Calculated properties

Crystal	Symmetry	Case	Method	Calculated E<sub>g</sub> [eV]	experiment
Ta4Pd	Fmmm	(001) surface, 11.1 Å film	DFT (PBEsol)	0.00	-
BaCo2Ge2	I4/mmm	(100) surface, 5.9 Å film	HSE06 hybrid DFT	0.00	-
Ca<sub>3</sub>SiO	Imma, no. 74	-	HSE06 hybrid DFT	0.62	band gap = 0.87 eV (powder, diffuse reflectance)
MoTi<sub>2</sub>Ge<sub>2</sub>Si<sub>4</sub>(001)	C222, no. 21	13.1 Å thick	HSE06 hybrid DFT	0.00	-